Computed values

Experiment gives In (I4/mmm) a mean surface energy of 0.63 J/m² (generally measured just below melting point). A (100)-oriented surface of bct indium metal (13.4 Å thick film) was studied in PBEsol, where its surface energy γ equals 0.54 J/m2.
Sc2Ta2GaAs (space group No. 22) was studied in PBE, where its Voigt–Reuss–Hill shear modulus equals 85.52 GPa and its Young's modulus (Voigt–Reuss–Hill average) equals 210.5 GPa.
A (100) surface slab of TaAl3 (tantalum trialuminide) (approximately 8 Å thick, with Pd on the outermost Al sites) was studied in r2SCAN, where its work function φ equals 4.52 eV.
A neutral Pb-on-Si antisite (site 5 of 5) in PbSi5C6 (space group P3m1) (36-atom cell) was studied in HSEsol, where its theoretical largest spacing between adjacent energy levels near the Fermi level equals 1.005 eV and its theoretical energy separation between the highest filled and lowest empty states equals 1.005 eV.
Within r2SCAN, a (001)-oriented surface of PbCl2-type barium dibromide (9.9 Å thick film) is found to have an E_vac − E_CBM of 1.62 eV.
A (10-10)-oriented surface of La2Pd4CdPb (space group No. 164) (12.1 Å thick film) was studied in PBEsol, where its mean nearest-neighbour distance equals 2.786 Å, its slab thickness between the outermost nuclei equals 10.25 Å and its separation of the closest pair of atoms equals 2.669 Å.
Within PET-OMat-S (machine-learned potential), a (110)-oriented surface of MnSb4 (space group No. 12) (7.9 Å thick film) is found to have a surface energy γ of 0.59 J/m2.
Within PBEsol, a (010)-oriented surface of ordered W0.2Mo0.8C (space group No. 38) (7.2 Å thick film) is found to have a mean nearest-neighbour distance of 2.104 Å, a slab thickness between the outermost nuclei of 5.596 Å and a separation of the closest pair of atoms of 2.022 Å.
When ZrO2 (Pbca) is measured, a = 10.086, b = 5.261, c = 5.091 Å (powder, time-of-flight neutron diffraction, on the paper's own axes). When ZrO2 (monoclinic, P21/c) is measured, the density is 5.65 g/cm³. orthorhombic-I ZrO2 (space group Pbca) was studied in PBEsol, where its mass per unit volume equals 5.848 g cm⁻³, its mean nearest-neighbour distance equals 2.104 Å, its a-axis length equals 5.194 Å, its unit-cell parameter b equals 5.296 Å, its lattice parameter c equals 10.17 Å and its avg. distance from Zr to its 7 NNs equals 2.152 Å.
Within PBEsol, a (101) surface slab of BaZn2As2 (thickness t ≈ 12 Å (ordered-cell indices), Bi substitution at the outermost As sites) is found to have a work function φ of 3.71 eV.
Within PBEsol, a (11-20)-oriented surface of ZrTaNb2N4 (space group No. 156) (7.5 Å thick film) is found to have a work function φ of 3.95 eV.
Within LDA, a (010)-oriented surface of Pb2TiSnO6 (space group No. 38) (8.0 Å thick film) is found to have an E_vac − E_CBM of 3.62 eV.
Within WC, rhombohedral Bi (space group R-3m) (remark: doubtful) is found to have a near-Fermi-level density of states (DOS, window half-width ≈ 0.2 eV) of 0.081 states/eV per atom.
F replacing O (site 2 of 8) in ordered Mg0.375Zn0.625O (space group No. 6) (1/16 substitution) was studied in PBEsol, where its energy of substitution equals 0.45 eV.
A (100)-oriented surface of LaNiGa2 (space group No. 65) (6.4 Å thick film) was studied in PBE, where its near-Fermi-level density of states (DOS, window half-width ≈ 0.2 eV) equals 0.901 states/eV per atom.
Within r2SCAN, Sc replacing Ti in tetragonal lead titanium oxide (space group No. 99) (with 16.7% scandium) is found to have an a-axis length of 3.877 Å, a lattice parameter c of 4.406 Å, an average distance from the dopant site to its 5 nearest neighbors of 2.060 Å and a relative change in volume per atom of 1.525 %.
Within rev-vdW-DF2, GeBiSbTe4 (space group No. 160) is found to have an E_f of -0.14 eV per atom.
Within rSCAN, a neutral Al monovacancy (site 2 of 3) in ordered Ga0.5Al0.5P (space group No. 156) (36-atom supercell) is found to have a total spin magnetic moment of the cell of 1 μB and a maximum atom-resolved spin moment of 0.221 μB.
Within PBEsol, Al substituting for Zn (site 2 of 4) in MgZn2O3 (space group P3m1) (1 in 12) is found to have an energy of substitution of -2.57 eV.
A (110) film of CoNiAl2 (about 10 Å thick, with Mn for the outermost Al) was studied in r2SCAN, where its work function φ equals 4.68 eV.
As measured, GaAl3O6 (alloy, R-3c) has a band gap of 7.88 eV (film, XPS energy-loss onset). Within RPBE+D3, GaAl3O6 (space group R3) is found to have a theoretical largest spacing between adjacent energy levels near the Fermi level of 4.948 eV and a theoretical energy separation between the highest filled and lowest empty states of 4.948 eV.
Within vdW-DF, Nb replacing W in spinel disodium tungstate (1/4 substitution) (remark: doubtful: it includes the strain energy of another functional's geometry) is found to have an energy of substitution of 1.42 eV.
Within r2SCAN, Sn4Cu3Au (space group No. 164) (remark: doubtful: it includes the strain energy of another functional's geometry) is found to have an E_f of -0.04 eV per atom.
ordered Sn0.25Ge0.75Te (space group No. 8) was studied in r2SCAN, where its m_h* (harmonic average over directions) equals 0.179 m0.